{"formula": "Ta2O5 (tantalum pentoxide)", "sg": "Cmmm", "xc": "optPBE-vdW", "remark": "without LO-TO splitting", "highest zone-center phonon [cm-1]": 835}
{"formula": "Cd2MnS3", "sg": "P63mc", "xc": "PBEsol", "remark": "not the ground state", "lowest optical phonon at the zone centre (negative if imaginary) [cm⁻¹]": 25.34}
{"formula": "Y3PdLiAg", "sg": "I4/mmm", "xc": "optB88-vdW", "remark": "doubtful: it includes the strain energy of another functional's geometry", "formation energy [eV/atom]": -0.39}
{"formula": "Nb4CuIn", "sg": "I422", "xc": "r2SCAN-L", "density of states within about 0.4 eV of the Fermi level [states/eV per atom]": 0.947}
{"formula": "CaCuO2", "sg": "Cmmm", "xc": "PBEsol+DMFT", "largest lasting moment of a d shell in the paramagnet [μB]": 0.216, "largest instantaneous moment of a d shell [μB]": 0.789, "mass enhancement of the quasiparticles": 1.973}
{"formula": "MoPt3", "sg": "Pmmn", "case": "-0.8% (100) biaxial strain", "xc": "r2SCAN", "lowest optical phonon at the zone centre (negative if imaginary) [cm⁻¹]": 88.49}
{"formula": "V6WGe", "sg": "Pm-3", "xc": "GAM", "density of states within about 0.2 eV of the Fermi level [states/eV per atom]": 0.871}
{"formula": "Zr2CoNi", "sg": "P21/m", "case": "at 12 GPa", "xc": "PBEsol", "computed band gap [eV]": 0.00}
{"formula": "NbTiRuC", "sg": "P-6m2", "xc": "PET-OMAD-S (machine-learned potential)", "volume [Å³/atom]": 12.9}
{"formula": "MgYCo4", "sg": "F-43m", "xc": "HSE06", "computed band gap [eV]": 0.00}
{"formula": "Ga2Al5P4Sb3", "sg": "R3m", "case": "+1.5% (11-20) biaxial strain", "xc": "PBEsol", "energy relative to the unstrained cell [meV/atom]": 4.354, "mean in-plane stress, positive in tension [GPa]": 2.000}
{"formula": "Ta4Cu3AgAl4", "sg": "P2/m", "xc": "EAM (force field)", "remark": "doubtful: it relaxed to a cell whose proportions differ from the given one's by over 8%", "highest zone-centre vibration of the computed cell [cm⁻¹]": 436.6, "energy of mixing from TaCuAl and TaAgAl in the Imma structure [meV/atom]": 7.470}
{"formula": "Li2MgZnAs2", "sg": "P-4m2", "xc": "MACE-MPA-0 (machine-learned potential)", "volume [Å³/atom]": 19.0}
{"formula": "half-Heusler TaIrGe", "xc": "PBEsol", "bulk modulus [GPa]": 217}
{"formula": "LaFeGa5", "sg": "P4/mmm", "case": "cell parameters taken from ScFeGa5", "xc": "TM", "density of states within about 0.2 eV of the Fermi level [states/eV per atom]": 0.440}
{"formula": "2H-tungsten diselenide", "case": "+6.75% [1-100]/[11-20] shear strain", "experimental value": "unstrained WSe2 (2H, P63/mmc): band gap = 1.3 eV (time-resolved ARPES)", "xc": "r2SCAN+D3(BJ)", "computed band gap [eV]": 1.11}